Calculated properties

Q: What does HSE06 give for Co5Ni (P4/mmm)?
A: The mean atomic volume is 11.3 Å3/atom.

Task: estimate the r2SCAN+D3(BJ) result for PtS₂ (#186).
Answer: theoretical smallest direct gap 1.274 eV

Task: estimate the rev-vdW-DF2 result for trigonal Se (at 6 GPa).
Answer: frequency of the lowest Γ-point optical mode (negative values denote imaginary frequencies) 137.7 cm-1

Q: What does r²SCAN give for AuSr₂P (#225)?
A: The frequency of the lowest Γ-point optical mode (negative values denote imaginary frequencies) is 74.40 cm-1, the κ_l,avg (300 K) is 1.498 W/mK and the mean phonon thermal conductivity κ_ph at 300 K, excluding phonon-isotope scattering is 1.500 W/mK.

Task: estimate the PBEsol result for ordered Mg₀.₅Cd₀.₅Te (#115) (at 1.5 GPa) (remark: without LO-TO splitting).
Answer: highest-frequency Γ mode without LO–TO splitting 267 cm-1

Task: estimate the B1WC result for α-AlAgO₂ (+2.4% biaxial strain in the (10-10) plane).
Answer: theoretical band gap 2.59 eV
As measured, unstrained AlAgO2 (R-3m) has an optical gap of 3.6 eV (powder, diffuse reflectance).

Q: What does PBEsol give for ZnBa₂ (#38)?
A: The mean atomic volume is 43.6 Å3/atom.

Task: estimate the rev-vdW-DF2 result for ZnCd₄S₄Se (#160).
Answer: electron effective mass m* 0.10 m₀